Calculated properties

YSc2InAlN5 (Imm2), (010) surface, 4.6 Å film by r2SCAN → ionization potential (IP) 3.85 eV
CdSiNSb (P3m1), (11-20) facet, film 3.9 angstroms in thickness by LDA → ionization potential (IP) 5.13 eV
Bi4Sb2Te9, neutral antisite Bi on the Sb sublattice in a sheet, 30-site supercell by LDA → ionization potential (IP) 5.42 eV
rhombohedral Sb2Se3 (R-3m), sheet, 3 layers by PBE+D3(BJ) → ionization potential (IP) 5.08 eV [observed: Sb2Se3 (orthorhombic, Pbnm setting, Pnma): ionisation energy 5.13 eV ((100) face, XPS valence band edge and secondary electron cut-off)]
tetragonal SrTiO3, (100) facet, film 8.3 angstroms in thickness by HSE06 → ionization potential (IP) 7.08 eV [observed: SrTiO3 (cubic perovskite, Pm-3m): ionisation energy 7.5 eV ((001) face, photoelectron spectroscopy)]
Ba2S3 (I41md), (110) surface, 8.3 Å film by r2SCAN → ionization potential (IP) 4.59 eV
Ga3PAs2 (P3m1), (11-20) facet, film 5.9 angstroms in thickness by PBEsol → ionization potential (IP) 5.14 eV
In3Ga3Se4Te2, sheet by PBE+SOC (remark: doubtful) → ionization potential (IP) 5.31 eV
CuPt-ordered InAlP2 (R3m), (11-20) surface, 10.0 Å film by PBE+D3(BJ) → ionization potential (IP) 5.37 eV
In2GaAsSb2 (P3m1), (11-20) facet, film 6.7 angstroms in thickness by LDA → ionization potential (IP) 4.86 eV
brucite MgH2O2 (P-3m1), freestanding sheet, 5 layers thick by PBE+rVV10L → ionization potential (IP) 4.45 eV
monoclinic Ga2O3, (100) facet, film 11.9 angstroms in thickness by HSE06@PBE → ionization potential (IP) 8.33 eV
rocksalt BaS (Fm-3m), (110) facet, film 11.2 angstroms in thickness by PBE+D3(BJ) → ionization potential (IP) 3.71 eV [observed: BaS (cubic, Fm-3m): ionisation energy 4.9 eV (298 K, photoelectric threshold)]
InS, freestanding sheet by PBE → ionization potential (IP) 5.76 eV
Zr3TiSe8 (Pmm2), freestanding sheet, thickness 1 layer by PBE+D3(BJ) (remark: doubtful) → ionization potential (IP) 5.72 eV
α-quartz GeO2, (0001) facet, film 5.8 angstroms in thickness by HSE06 → ionization potential (IP) 9.37 eV